crystal; space group; functional; result; experiment
NaBiO2; #6; rev-vdW-DF2; atomic volume 15.3 Å³ per atom; NaBiO2 (C2/c): volume = 15.60 Å³/atom (diffraction)
BaIn2Te4; I422; DFT (r2SCAN); atomic volume 38.6 Å³ per atom; -
BaTa2O6; #190; DFT (PBE); calculated band gap 2.69 eV; BaTa2O6 (orthorhombic): band gap = 4.1 eV
Lu(SeO3)F; #11; DFT (r2SCAN); atomic volume 16.0 Å³ per atom; -
GdCo4B4; P42/n; DFT (r2SCAN); "shear modulus 123 GPa; Young's modulus (Y) 312 GPa"; -
La2Cu6Al11; #166; DFT (r2SCAN); magnetic moment per atom 0.00 μB per atom; -
Be4Al5Mo3O16; #6; r²SCAN+U; atomic volume 9.2 Å³ per atom; -
Re3Se3SBr; #2; r²SCAN+rVV10; atomic volume 23.2 Å³ per atom; -
V3Re2Os2Al; #166; DFT (r2SCAN); atomic volume 13.7 Å³ per atom; -
Sr2SnMoO6; #14; r²SCAN+U; "density ρ 6.16 g cm⁻³; energy relative to competing phases 22 meV/atom"; -
Mg2Ni3Bi; P-3m1; DFT (r2SCAN); magnetic moment per atom 0.00 μB per atom; -
cubic perovskite BaRuO3; Pm-3m; DFT (r2SCAN); "shear modulus 100 GPa; Young's modulus (Y) 252 GPa"; -